Computed values

compound, symmetry, system, functional, remark, result, lab value
ordered In0.5Al0.5As0.75Sb0.25, No. 38, -, PBEsol, -, computed band gap E_g 0.00 eV, -
HgMgLiSb, No. 216, -, PBEsol, without LO-TO splitting, ω_max(Γ) 217 cm⁻¹, -
ordered Cs2Sr2As0.5P0.5Bi, No. 107, -, TM, -, mean atomic volume 43.9 A^3/atom, -
TiRh5, Cmmm, -, PBEsol, -, bulk modulus K 269 GPa, -
ordered MgSn0.5Si0.5N2, No. 121, at 20 GPa, GLLB-SC, -, computed smallest direct gap 4.178 eV, -
ordered Cs0.5Rb0.5HI2, No. 97, -, evGW0@r2SCAN, -, computed band gap E_g 6.29 eV, -
CuPt-ordered In0.5Al0.5P, -, -, r²SCAN, without LO-TO splitting, ω_max(Γ) 424 cm⁻¹, -
ordered Mg1.5Zn0.5GeO4, No. 164, -, rigid-ion Morse (force field), -, polycrystalline shear modulus in the Voigt-Reuss-Hill approximation 36.31 GPa; Hill-averaged Young's modulus 97.90 GPa; elastic stiffness constant C11 133.8 GPa; elastic stiffness constant C12 89.23 GPa; elastic stiffness constant C13 61.39 GPa; elastic stiffness constant C33 313.9 GPa, -
BiInRb2Br4Cl2, No. 1, -, rVV10, doubtful: it includes the strain energy of another functional's geometry, ΔH_f -1.46 eV/atom, -
rocksalt cadmium oxide, -, -0.8% biaxial strain in the (001) plane, HSE06, -, mean atomic volume 12.9 A^3/atom, unstrained CdO (Fm-3m): volume 12.94 Å³/atom (diffraction)
GeBi2Te4, No. 166, at 1.5 GPa, r2SCAN+rVV10, -, lowest optical phonon frequency at Γ (imaginary shown as negative) 32.80 cm⁻¹, -
In2SSe2, No. 109, -, LDA, -, mean atomic volume 31.9 A^3/atom, -